Simulation summary

| Crystal | Space group | Case | Functional | Remark | Average volume per atom [A^3/atom] | measured |
|---|---|---|---|---|---|---|
| Hf2ZrTaN4 | Pmm2, #25 | - | r²SCAN+SOC | - | 11.4 | - |
| ordered MoSb0.5P0.5 | Pmn2_1, #31 | - | r²SCAN+SOC | - | 17.0 | - |
| YZr2N3 | I4/mmm, #139 | +0.5% biaxial strain in the (001) plane | SevenNet-0 (machine-learned potential) | - | 13.1 | - |
| selenium dioxide | P2_12_12_1, #19 | - | DFT-PBEsol | - | 14.6 | SeO2 (P42/mbc): volume = 14.75 Å³/atom (286 K, diffraction) |
| K2NaH2F | Cm, #8 | +2.4% biaxial strain in the (001) plane | DFT-PBEsol | - | 18.9 | - |
| WHfO4 | Imm2 | - | DFT-PBEsol | - | 19.6 | - |
| zinc-blende beryllium selenide | F-43m, #216 | - | SOGGA11 | - | 17.1 | - |
| H3SBr | R3m, #160 | -1.5% uniaxial strain along [1-100] | PBEsol+D4 | - | 14.3 | - |
| BaPdSiGe2 | I4mm, #107 | - | DFT (LDA) | - | 20.0 | - |
| Ir3Pt | P4/mmm, #123 | - | r²SCAN+SOC | - | 14.5 | - |
| NaCaCdSb | F-43m, #216 | - | DFT-PBEsol | - | 26.3 | - |
| PtZn3 | P-6m2, #187 | - | DFT-PBEsol | - | 14.3 | - |
| Al3NPAs | P3m1, #156 | at 4 GPa | DFT-r2SCAN | - | 16.9 | - |
| PdNiSb | F-43m | - | DFT-PBEsol | - | 16.8 | - |
| In4AsBi3 | Pmm2, #25 | - | DFT-HSE06 | - | 35.7 | - |
| Na2Ag2Al | Immm, #71 | - | r²SCAN+SOC | - | 23.0 | - |
| CsLaSeTe | R3m | - | DFT-HSE06 | - | 39.7 | - |
| wurtzite zinc sulfide | - | - | PBEsol+U | - | 18.4 | volume = 19.81 Å³/atom (diffraction) |
| Sn2Sc2Te5 | P-3m1 | - | rVV10 | - | 32.2 | - |
| CoGaS | Pmn2_1, #31 | - | DFT-PBEsol | - | 13.8 | - |
| MgFeF6 | R-3 | - | AM05 | doubtful | 11.6 | - |
| Nb2S | P4/nmm, #129 | +1% uniaxial strain along [110] | DFT (LDA) | - | 16.2 | - |
| Cs2RbMg3H9 | R-3m, #166 | - | DFT-PBEsol | - | 15.6 | - |
| Li5CuO4 | C2/m, #12 | - | DFT-PBEsol | - | 9.4 | - |
| ScTiCu4GeAl | P4/mmm, #123 | - | PET-OMAD-S (machine-learned potential) | - | 13.8 | - |
| Sc2SbBi | P6_3/mmc, #194 | +1% biaxial strain in the (0001) plane | DFT-PBEsol | - | 25.8 | - |
| Y2AlInI8 | P-1 | - | DFT (LDA) | - | 38.2 | - |
| ordered In0.25Ga0.75As | P-43m, #215 | - | PBEsol0 | - | 23.4 | - |
| TiRhAl4 | Cmmm | - | SevenNet-l3i5 (machine-learned potential) | - | 18.2 | - |
| CaGe2O5 | P-1, #2 | -1% biaxial strain in the (100) plane | r²SCAN+D3(BJ)-ATM | - | 11.1 | unstrained CaGe2O5 (P-1): volume = 11.35 Å³/atom (diffraction) |
| TiNbVBi | I4/mmm, #139 | - | HISS | - | 17.7 | - |
| HfZrCr3Mo | R3m, #160 | - | PET-OMat-S (machine-learned potential) | - | 15.8 | - |